Calculations on the (0001) surface of Hf2Nb3Sn2C4 (P-3m1) with DFT (r2SCAN) yield a γ$_{surf}$ of 0.19 J/m^2.

Calculations on Gd2Si2O7 (P-1) with DFT (r2SCAN) (remark: the magnetic order is undecided) yield a maximum local magnetic moment of 6.88 μ_B, a magnetization of 0.00 T and an energy advantage of parallel spin alignment over the best alternative arrangement of -1 meV per magnetic atom.

Calculations on Ac$_{9}$Ca$_{18}$P$_{8}$NBr$_{36}$ (P3m1) with DFT (r2SCAN) yield a volume per atom of 33.9 Å³ per atom.

With DFT (r2SCAN), we obtain for Tl3PbAl7O13 (R3c) a density of 5.29 g/cm³, a formation energy with respect to competing phases of 64 meV atom⁻¹ and an E$_{coh}$ of 5.55 eV/atom.

Calculations on barite-type rubidium perchlorate with DD-RSH-CAM yield a calculated band gap energy E$_{g}$ from DD-RSH-CAM of 11.59 eV.

Calculations on Ag$_{2}$RaGeS$_{4}$ (I222) with DD-r²SCANH with spin-orbit coupling yield a calculated energy band gap of 2.24 eV.

Calculations on Cd2PCl (Pna21) with r²SCAN+rVV10 yield a K$_{0}$ of 36 GPa.

Calculations on the (102) surface of barium monogermanide (BaGe) (P2$_{1}$2$_{1}$2$_{1}$) with DFT (r2SCAN) yield a workfunction of 2.22 eV.

Calculations on OsIrSbTeSeS (P2$_{1}$) with r²SCAN+rVV10 yield a K$_{0}$ of 156 GPa.

Calculations on Co$_{2}$TeO$_{3}$F$_{2}$ (Pnma) with r²SCAN+U yield a net spin moment of 0.00 μB per atom.

Calculations on BaSrScWO5N (No. 44) with TASK yield a calculated min. direct gap minus E$_{g}$ (TASK mGGA) of 0.00 eV.

Calculations on Hf4Ni3Pd9 (P-6m2) with DFT (r2SCAN) yield a K$_{0}$ of 196 GPa.

Calculations on Sn$_{2}$Ca$_{8}$Te$_{9}$ (R-3m) with hybrid DFT (HSE06) yield a calculated minimum vertical gap between the valence and conduction bands of 0.56 eV and a calculated band gap including spin-orbit coupling of 0.31 eV.

With DFT (r2SCAN), we obtain for interstitial He in NiIrP6 (Pmmn) a binding energy of a single interstitial He atom of -0.13 eV, a partial atomic volume of a single added He atom of 0.8 Å3 and a ΔM$_{tot}$ of the cell on adding one He atom of 0.01 μ_B.

With DFT (r2SCAN), we obtain for the In$_{2}$BiO$_{3}$F$_{3}$(001) surface (P2$_{1}$/c) a γ$_{surf}$ of 0.66 J/m^2.

With hybrid DFT (HSE06), we obtain for Ti$_{16}$Ge$_{8}$O$_{47}$Se (Pm) a net spin moment of 0.00 μB per atom.

Calculations on ordered Cd$_{0.5}$Zn$_{0.5}$P$_{2}$ (P2$_{1}$/c) with DFT (r2SCAN) yield a volume per atom of 21.4 Å³ per atom.

Experimentally, SnO2 (rutile, P42/mnm) has a band gap of 3.8 eV (powder, UV-vis-NIR diffuse reflectance). Calculations on tin dioxide (SnO$_{2}$) (P321) with hybrid DFT (HSE06) yield a calculated minimum vertical gap between the valence and conduction bands of 2.88 eV.

Calculations on C2AS (Ca$_{2}$Al$_{2}$SiO$_{7}$) (P2$_{1}$) with r²SCAN+U ΔSCF, scaled to measurement yield an energy of the first 4f→5d absorption band of Ce³⁺ of 3.45 eV and an emission energy E$_{em}$ of the 5d → 4f transition of Ce³⁺ of 3.13 eV.

With r²SCAN+rVV10, we obtain for the Ga$_{6}$PdBa(111) surface (P4/mmm) a workfunction of 3.74 eV.

Calculations on In$_{2}$SrSe$_{4}$ (Pnma) with r²SCAN+rVV10 yield a net spin moment of 0.00 μB per atom.

Calculations on ordered Sn$_{0.75}$Ge$_{1.25}$O$_{3}$ (R-3) with DFT (r2SCAN) yield a calculated energy band gap of 2.90 eV.

Calculations on CaNi14FeO16 (Cmmm) with r²SCAN+U yield a K$_{0}$ of 200 GPa.

With DFT (r2SCAN), we obtain for Ta$_{3}$C$_{2}$ (R-3m) a calculated energy band gap of 0.00 eV.